Simulation summary

crystal & symmetry & system & functional & result & measured \\
\hline
tetragonal ZnCu$_{2}$GeTe$_{4}$ & #82 & +1% biaxial strain in the (110) plane, other dimensions held & hybrid DFT (HSE06) & calculated minimum direct band gap 0.795 eV; energy relative to the unstrained structure 2.033 meV atom⁻¹; average in-plane stress (tensile positive) 1.161 GPa & - \\
tetragonal ordered Mg$_{0.5}$Zn$_{0.5}$O & #129 & +3% uniaxial strain along [100], other dimensions held & hybrid DFT (HSE06) & calculated minimum direct band gap 4.394 eV & Mg0.5Zn0.5O (alloy, P63mc): band gap = 4.5 eV (film) \\